Formula & Symmetry & System & Theory & Remark & Result & experiment \\
\hline
hcp gold & P6₃/mmc & - & DFT (r2SCAN) & doubtful & density of states within about 0.2 eV of the Fermi level 0.293 states/eV per atom & - \\
ZnCu₃O₄ & I4mm & - & PBE+D3(BJ) & - & computed band gap 0.00 eV & - \\
hafnium carbide & Fm3̄m & on the lattice of TiC & DFT (PBEsol) & - & bulk modulus 558 GPa & unstrained HfC (rock salt, Fm-3m): bulk modulus = 243 GPa (single crystal, from measured single-crystal elastic constants) \\
In₂AlSbAs₂ & I4̄m2 & - & DFT (PBE) & without LO-TO splitting & top optical phonon 315 cm⁻¹ & - \\
Ba₅P₄ & Pnma & +1.6% uniaxial strain along [001] & DFT (PBEsol) & - & volume 31.9 Å³ per atom & unstrained Ba5P4 (Pnma): volume = 32.10 Å³/atom (diffraction) \\
Li₄SrSe₂I₂ & P4/mmm & - & GW (G0W0@PBE) & - & computed smallest direct gap 3.851 eV & - \\
Be₅ZnO₆ & Cm & +2% biaxial strain in the (001) plane & DFT (PBE) & - & lattice constant a 15.09 Å; lattice constant b 2.836 Å; lattice constant c 4.518 Å; density 3.546 g/cm³; mean distance to the nearest neighbour 1.680 Å; shortest distance from Be to its first shell of neighbours 1.598 Å & - \\
HfWO₅ & I4mm & - & WC & - & computed band gap 1.54 eV & - \\
ordered W₀.₇₅Mo₀.₂₅Te₂ & P6̄m2 & - & DFT (PBE) & - & computed band gap 0.77 eV & - \\
copper antimony diselenide & P4mm & - & r2SCAN+rVV10 & - & density of states within about 0.2 eV of the Fermi level 0.223 states/eV per atom; mean Fermi velocity 9.527 10⁵ m/s & - \\
W3MoS3Se5 & P3m1 & - & HSE06@PBE & - & computed band gap 0.92 eV & - \\
antifluorite lithium telluride & - & - & GW (G0W0@PBE) & - & computed band gap 3.77 eV & - \\
FeTaSe₄ & P6̄m2 & spins ferromagnetic & r2SCAN+rVV10 & - & density of states within about 0.4 eV of the Fermi level 0.529 states/eV per atom; spin polarisation near the Fermi level -8.87 %; largest spin moment on one atom 2.473 μB & - \\
MgGeN2 & R-3m & -1% biaxial strain in the (0001) plane & vdW-DF-C09 & without LO-TO splitting & top optical phonon 674 cm⁻¹ & - \\
ordered Mg₀.₂₅Cd₀.₇₅Se & P3m1 & - & MACE-MPA-0 (machine-learned potential) & - & elastic constant C44 12.24 GPa & - \\
Fe₃GaO₆ & R3 & +1% biaxial strain in the (0001) plane, other dimensions held & DFT (PBE) & doubtful & computed band gap 0.57 eV & - \\